Simulation summary

Task: estimate the PBE result for CrRe7Ge14 (space group Cm).
Answer: total magnetic moment per atom 0.04 μB/atom

Task: estimate the PBE result for Ti$_{2}$FeSeS$_{2}$ (space group C2).
Answer: total magnetic moment per atom 0.00 μB/atom

Q: What does r2SCAN give for ilmenite-type MnSnO$_{3}$ (space group R$\bar{3}$)?
A: The total magnetic moment per atom is 0.00 μB/atom.

Task: estimate the PBEsol result for Ti$_{2}$Pb$_{3}$C$_{3}$Sn$_{2}$ (space group P3m1).
Answer: total magnetic moment per atom 0.24 μB/atom

Task: estimate the PBEsol+U result for SmMn$_{2}$Si$_{2}$ (space group I4/mmm).
Answer: total magnetic moment per atom 1.85 μB/atom

Q: What does revTPSS give for MnS (space group R$\bar{3}$m) ((0001) biaxial strain, ε = +1.6%)?
A: The total magnetic moment per atom is 0.00 μB/atom.

Task: estimate the r2SCAN result for MnFeCo$_{2}$Pt$_{2}$Ni$_{2}$ (space group P4/mmm) (remark: doubtful: it relaxed to a cell whose proportions differ from the given one's by over 8%).
Answer: total magnetic moment per atom 1.62 μB/atom

In the lab, unstrained Fe0.3333Co0.3333Ni0.3333 (alloy, Fm-3m) shows a saturation moment per atom of 1.7 μB (5 K, SQUID magnetometry).
Task: estimate the PBE+D2 result for FeCoNi (space group P3m1) (uniaxially strained by +2% along [0001]).
Answer: total magnetic moment per atom 1.59 μB/atom

Q: What does PW91 give for Co$_{3}$NiCu$_{4}$ (space group C2)?
A: The total magnetic moment per atom is 0.65 μB/atom.

Task: estimate the HSE06 result for Cr$_{2}$Se$_{3}$ (space group R$\bar{3}$) (in the unit cell of Cr$_{2}$S$_{3}$).
Answer: total magnetic moment per atom 0.00 μB/atom

Task: estimate the PBE result for Fe$_{3}$CoPd$_{3}$Ni$_{5}$ (space group Pmm2).
Answer: total magnetic moment per atom 1.26 μB/atom

Task: estimate the r2SCAN result for Ba$_{2}$MnO$_{3}$ (space group C2/c).
Answer: total magnetic moment per atom 0.00 μB/atom

Q: What does PBEsol give for gaspéite (NiCO$_{3}$)?
A: The total magnetic moment per atom is 0.00 μB/atom.

Task: estimate the r2SCAN result for CoNi$_{2}$Cu$_{2}$ (space group R$\bar{3}$m).
Answer: total magnetic moment per atom 0.62 μB/atom

Q: What does PBE give for Gd3InC (space group Pm-3m)?
A: The total magnetic moment per atom is 4.24 μB/atom.

Task: estimate the PBEsol result for YHfFe4 (space group F-43m) (on the lattice of ScHfFe4).
Answer: total magnetic moment per atom 0.92 μB/atom

Q: What does PBE give for Mn$_{3}$CoGe$_{4}$ (space group R3) (under 4 GPa pressure)?
A: The total magnetic moment per atom is 0.76 μB/atom.

Task: estimate the SCAN result for Ti$_{2}$YScO$_{6}$ (space group P3m1) (under 4.5 GPa pressure).
Answer: total magnetic moment per atom 0.20 μB/atom

Q: What does PBE+U give for Ca$_{3}$CrNiO$_{6}$ (space group C2/c)?
A: The total magnetic moment per atom is 0.36 μB/atom.

Task: estimate the r2SCAN result for PdNi2 (space group Immm).
Answer: total magnetic moment per atom 0.64 μB/atom

Q: What does PBEsol give for Fe$_{2}$CoNi (space group P2/m)?
A: The total magnetic moment per atom is 1.94 μB/atom.

Task: estimate the r2SCAN result for Sr$_{3}$Co$_{2}$O$_{5}$Cl$_{2}$ (space group I4/mmm) (uniaxially strained by -1.5% along [110]) (remark: doubtful).
Answer: total magnetic moment per atom 0.55 μB/atom

Q: What does LDA give for Pb$_{2}$NbTiO$_{6}$ (space group P4/mmm)?
A: The total magnetic moment per atom is 0.00 μB/atom.

Q: What does PBEsol give for CoNiAl2 (space group P4/mmm)?
A: The total magnetic moment per atom is 0.10 μB/atom.

In the lab, PtNi3 (Pm-3m) shows a saturation moment per atom of 0.415 μB (Cu3Au type, 0 K, ordered state).
Q: What does WC give for L12 PtNi3 (space group Pm-3m)?
A: The total magnetic moment per atom is 0.62 μB/atom.

Q: What does PBE give for CrMn$_{2}$AlN (space group P4/mmm)?
A: The total magnetic moment per atom is 0.53 μB/atom.

Measurements on Co (P63/mmc) at ambient pressure find a saturation moment per atom of 1.715 μB (single crystal, Magnetic balance from -183 degC up).
Task: estimate the AM05 result for hcp Co (space group P6$_{3}$/mmc) (under 20 GPa pressure).
Answer: total magnetic moment per atom 1.50 μB/atom

Q: What does PBE give for Fe$_{2}$Co$_{2}$PtNi (space group Amm2) ((001) biaxial strain, ε = +2%)?
A: The total magnetic moment per atom is 1.68 μB/atom.

Task: estimate the PBEsol result for Y$_{2}$MnIrPb$_{2}$ (space group P$\bar{4}$m2).
Answer: total magnetic moment per atom 0.62 μB/atom

Q: What does r2SCAN give for LaCeBr$_{6}$ (space group P$\bar{6}$)?
A: The total magnetic moment per atom is 0.12 μB/atom.

In the lab, RbNiF3 (6H hexagonal perovskite, P63/mmc) shows a saturation moment per atom of 0.152 μB (4.2 K).
Q: What does LAK give for RbNiF$_{3}$ (space group Pm$\bar{3}$m)?
A: The total magnetic moment per atom is 0.00 μB/atom.

Task: estimate the PBE result for cubic Laves phase HfCo$_{2}$ (uniaxially strained by +2% along [001]) (remark: doubtful).
Answer: total magnetic moment per atom 0.44 μB/atom